Calculated properties

formula; symmetry; case; lab value; theory; remark; result
RhTe2 contact to single-layer WSi2N4; -; -; -; r2SCAN+rVV10; -; "unrelaxed interfacial cleavage energy 0.286 J/m^2; interlayer spacing at the contact 3.52 Å; work function Φ of the contact 5.19 eV; change in vacuum level upon adsorption of the 2D material -0.298 eV"
calcium magnesium nitride (CaMg2N2); P-3m1; -; band gap = 3.2 eV (trigonal P-3m1, powder, 300 K, diffuse reflectance); QSGW with the vertex; -; "fundamental gap from vertex-corrected quasiparticle self-consistent GW 3.98 eV; minimum direct band gap from QSGW with vertex corrections 3.98 eV"
BaF2(111) on an Er2O2Se(0001) substrate; -; -; -; r2SCAN+rVV10; -; "work of separation W_sep 0.632 J/m^2; shortest film–substrate distance 2.16 Å; interface dipole (ID) -1.23 eV"
Pm-3m TbHg(110) on Ia-3 In2O3(110); -; -; -; r2SCAN+rVV10; this method failed a lab check: work of separation; work of separation W_sep 3.24 J/m^2
Ti2AlC(0001) on a MgO2H2(0001) substrate, coincidence cell 2; -; -; -; r2SCAN+rVV10; -; "shortest film–substrate distance 2.17 Å; interface dipole (ID) 4.43 eV"
FeSn(0001) on a TiO2(101) [P42/mnm] substrate, coincidence cell 2; -; -; -; r2SCAN+rVV10; this method failed a lab check: work of separation; work of separation W_sep 1.48 J/m^2
LuNbO4(010) on a TaON(100) substrate; -; -; -; r2SCAN+rVV10; -; "work of separation W_sep 2.26 J/m^2; shortest film–substrate distance 2.09 Å; interface dipole (ID) -0.904 eV"
In2Se3-oct/WSSe van der Waals heterostructure; -; -; -; r2SCAN+rVV10; unreliable, as it has next to no gap; "adhesion energy 15.7 meV/Å^2; d_int 3.50 Å; interfacial dipole shift 0.343 eV"
Fm-3m KH(100) on I4/mmm Sr2TiO4(001), fit 2; -; -; -; r2SCAN+rVV10; -; "work of separation W_sep 0.641 J/m^2; shortest film–substrate distance 2.57 Å; interface dipole (ID) -0.685 eV"
P63mc AlN(10-10) on Fm-3m ScN(100); -; -; -; r2SCAN+rVV10; -; "work of separation W_sep 1.59 J/m^2; shortest film–substrate distance 2.01 Å; interface dipole (ID) 0.921 eV"
protactinium nitride (PaN); Fm-3m; (311) surface plane; -; r2SCAN; -; surface energy 2.15 J/m^2
ScPt3(100) on a cubic CsPbBr3(100) substrate; -; -; -; r2SCAN+rVV10; this method failed a lab check: work of separation; work of separation W_sep 1.30 J/m^2
Ir(111)/Nb2O5(100) stack; -; -; -; r2SCAN+rVV10; -; metal–substrate distance 2.03 Å
Fm-3m Rh(111) on Pmmn Cu3Sn(100); -; -; -; r2SCAN+rVV10; -; "work of separation W_sep 4.09 J/m^2; shortest film–substrate distance 2.64 Å; work function difference (Rh minus Cu3Sn) 0.409 eV"
Rh(001)/HfGeO4(001) stack; -; -; -; r2SCAN+rVV10; -; metal–substrate distance 1.43 Å
CdF2(111) on a La3TaO7(110) substrate; -; -; -; r2SCAN+rVV10; -; "work of separation W_sep 1.30 J/m^2; shortest film–substrate distance 2.11 Å; interface dipole (ID) 2.54 eV"